Calculated properties

| Formula | Space group | experimental value | Method | V/N [Å^3/atom] |
|---|---|---|---|---|
| hexagonal AlAuTi | P6_3/mmc | - | TPSS | 16 |
| orthorhombic ordered HgSe0.75S0.25 | Amm2 | - | r2SCAN+D3(BJ)-ATM | 30 |
| HgZn2S2Se | Imm2 | - | SevenNet-l3i5 (machine-learned potential) | 23 |
| cubic Zn2Cu6N | Fm-3m | - | rev-vdW-DF2 | 12 |
| HgNi | Pm-3m | HgNi (P4/mmm): volume 13.98 Å³/atom (diffraction) | WC | 15 |
| trigonal Ga5InAs5Sb | P3m1 | - | GGA-PBEsol | 25 |
| KTaO3 | Pm-3m | volume 12.69 Å³/atom (298 K, diffraction) | r²SCAN | 13 |
| YRuGa5 | P4/mmm | - | vdW-DF-C09 | 18 |
| orthorhombic AlIn2Sb3 | Imm2 | - | GGA-PBEsol | 33 |
| InAl3P4 | Cm | - | r2SCAN+D4 | 21 |
| trigonal Au2Pt2Mo | P-3m1 | - | EAM (force field) | 16 |
| tetragonal NiRhHg4 | I4/mmm | - | PET-OMat-S (machine-learned potential) | 21 |